ZrTiS2Se2 (P3m1, trigonal) by PBE+D3(BJ) => a 3.563 Å, c 11.51 Å, volumetric mass density 4.740 g/cm³, average nearest-neighbor distance ⟨dNN⟩ 2.527 Å, smallest first-neighbour distance of zirconium 2.526 Å, largest Zr–ligand distance in the first coordination shell 2.666 Å
RbInMn2F10 (Pmma) by PBE+U => a 7.736 Å, b-axis length 7.525 Å, c 6.819 Å
TiVO4 (I-4m2) by LDA => a 3.721 Å, c 9.229 Å, volumetric mass density 4.231 g/cm³, average nearest-neighbor distance ⟨dNN⟩ 1.895 Å, smallest first-neighbour distance of titanium 1.903 Å, largest Ti–ligand distance in the first coordination shell 1.992 Å
wurtzite InAs (P6_3mc, hexagonal) by GGA-PBEsol => a 4.296 Å, c 7.058 Å, volumetric mass density 5.585 g/cm³, average nearest-neighbor distance ⟨dNN⟩ 2.634 Å, smallest first-neighbour distance of arsenic 2.634 Å, largest As–ligand distance in the first coordination shell 2.642 Å; vs experimental value: a = 4.274 Å (wurtzite); InAs (F-43m): density = 5.66 g/cm³ (300 K)
CuInSe2 (P3m1), +1% biaxial strain in the (0001) plane by GGA-PBEsol => a 4.108 Å, c 6.681 Å, volumetric mass density 5.718 g/cm³, average nearest-neighbor distance ⟨dNN⟩ 2.461 Å, smallest first-neighbour distance of selenium 2.408 Å, largest Se–ligand distance in the first coordination shell 2.676 Å; vs experimental value: unstrained CuInSe2 (chalcopyrite, I-42d): density = 5.77 g/cm³
NiIn2F8 (P21/c) by PBE+U => a 5.944 Å, b-axis length 4.464 Å, c 12.00 Å, conventional unit cell angle β 109.0 deg
Pt4GeSi3 (Pm, monoclinic), +1.2% (100) biaxial strain by GGA-PBE => a 5.644 Å, b-axis length 3.703 Å, c 6.104 Å, volumetric mass density 12.20 g/cm³, average nearest-neighbor distance ⟨dNN⟩ 2.445 Å, smallest first-neighbour distance of platinum 2.410 Å
SrHfO3 (P4/mbm, tetragonal), -1.5% (110) biaxial strain by GGA-PBEsol => a 5.699 Å, c 4.079 Å, volumetric mass density 7.876 g/cm³, average nearest-neighbor distance ⟨dNN⟩ 2.156 Å, smallest first-neighbour distance of oxygen 2.039 Å, largest O–ligand distance in the first coordination shell 2.083 Å; vs experimental value: unstrained SrHfO3 (orthorhombic perovskite, Pnma): density = 7.6 g/cm³
Na2Mg2CS (P4mm, tetragonal), +1.5% (001) biaxial strain by GGA-PBEsol => a 4.144 Å, c 6.403 Å, volumetric mass density 2.094 g/cm³, average nearest-neighbor distance ⟨dNN⟩ 2.448 Å, smallest first-neighbour distance of sodium 2.640 Å, largest Na–ligand distance in the first coordination shell 3.249 Å
BaCu2Se2 (I4/mmm, tetragonal) by GGA-PBE => a 4.086 Å, c 13.22 Å, volumetric mass density 6.357 g/cm³, average nearest-neighbor distance ⟨dNN⟩ 2.707 Å; vs experimental value: a = 4.04 Å
ZnAl2CSi (P3m1, trigonal), pressurized to 3 GPa by r²SCAN => a 3.724 Å, c 6.578 Å, volumetric mass density 3.351 g/cm³, average nearest-neighbor distance ⟨dNN⟩ 2.085 Å, avg. NN distance at the Zn site (3 neighbors) 2.210 Å
YPaO4 (I4_1/amd, tetragonal), +3% (001) biaxial strain by r²SCAN => a 5.528 Å, c 10.56 Å, volumetric mass density 7.902 g/cm³, average nearest-neighbor distance ⟨dNN⟩ 2.331 Å, smallest first-neighbour distance of protactinium 2.317 Å, largest Pa–ligand distance in the first coordination shell 2.317 Å
Ag2Bi2PNCl2 (R3m, rhombohedral), pressurized to 1.5 GPa by rVV10 => a 4.003 Å, c 42.34 Å, volumetric mass density 6.356 g/cm³, average nearest-neighbor distance ⟨dNN⟩ 2.476 Å, avg. NN distance at the Ag site (3 neighbors) 2.387 Å
Sn5SSeTe3 (I4mm), +3% biaxial strain in the (110) plane by GGA-PBE => a 4.489 Å, c 32.31 Å, volumetric mass density 5.550 g/cm³, average nearest-neighbor distance ⟨dNN⟩ 2.910 Å, smallest first-neighbour distance of selenium 2.782 Å, largest Se–ligand distance in the first coordination shell 3.547 Å
MnCoPtNi (Pmmm), +4.5% biaxial strain in the (001) plane by GGA-PBE => a 3.847 Å, b-axis length 3.861 Å, c 3.567 Å, volumetric mass density 11.52 g/cm³, average nearest-neighbor distance ⟨dNN⟩ 2.623 Å, smallest first-neighbour distance of nickel 2.623 Å
SnPtS4 (P3m1, trigonal), -0.8% (0001) biaxial strain by PBE+D3(BJ) => a 3.581 Å, c 11.02 Å, volumetric mass density 5.997 g/cm³, average nearest-neighbor distance ⟨dNN⟩ 2.477 Å, smallest first-neighbour distance of sulfur 2.394 Å, largest S–ligand distance in the first coordination shell 2.560 Å